Calculated properties

According to BEEF-vdW, As3 Be4 K1 in P4/mmm (remark: without LO-TO splitting) has a top zone-centre optical mode of 548 cm⁻¹.
According to EAM (force field), Cu4 Ni2 Pd1 in P-1 (remark: without LO-TO splitting) has a top zone-centre optical mode of 253 cm⁻¹.
Experimentally, CO2 (alpha-CO2 (cubic), Pa-3) has a highest zone-centre phonon of 2344 cm⁻¹ (film, 65 K, infrared transmission spectroscopy). According to PBEsol+D3(BJ), carbon dioxide in P4$_2$/mnm (at 4 GPa) (remark: without LO-TO splitting) has a top zone-centre optical mode of 2371 cm⁻¹.
According to SevenNet-l3i5+D3(BJ) (machine-learned potential), ordered Mg$_{0.5}$Cd$_{0.5}$BeSe$_2$ in P3m1 (remark: without LO-TO splitting) has a top zone-centre optical mode of 602 cm⁻¹.
According to MACE-MPA-0 (machine-learned potential), H4 Mg1 Na2 in I4/mmm (remark: without LO-TO splitting) has a top zone-centre optical mode of 1539 cm⁻¹.
At the PET-OMat-S+D3(BJ) (machine-learned potential) level, Ca1 F6 Mn1 in P312 (remark: without LO-TO splitting) shows a top zone-centre optical mode of 584 cm⁻¹.
According to SevenNet-0 (machine-learned potential), Cd1 Cr1 O10 Si4 in P4/ncc (remark: without LO-TO splitting) has a top zone-centre optical mode of 1178 cm⁻¹.
According to MACE-MPA-0 (machine-learned potential), Zr4RhCo3 in P4/mmm (remark: without LO-TO splitting) has a top zone-centre optical mode of 196 cm⁻¹.
At the PBEsol level, Cd1 O6 Pb2 Se1 in Fm-3m (remark: without LO-TO splitting) shows a top zone-centre optical mode of 710 cm⁻¹.
At the MACE-MPA-0 (machine-learned potential) level, Co1 Pt1 Ti4 in P4/mmm (remark: without LO-TO splitting) shows a top zone-centre optical mode of 321 cm⁻¹.
According to PET-OMat-S (machine-learned potential), LiCrTe2 in P-3m1 (remark: without LO-TO splitting) has a top zone-centre optical mode of 248 cm⁻¹.
At the MEAM (force field) level, Ni7 Pt5 in Pmmm (remark: without LO-TO splitting) shows a top zone-centre optical mode of 253 cm⁻¹.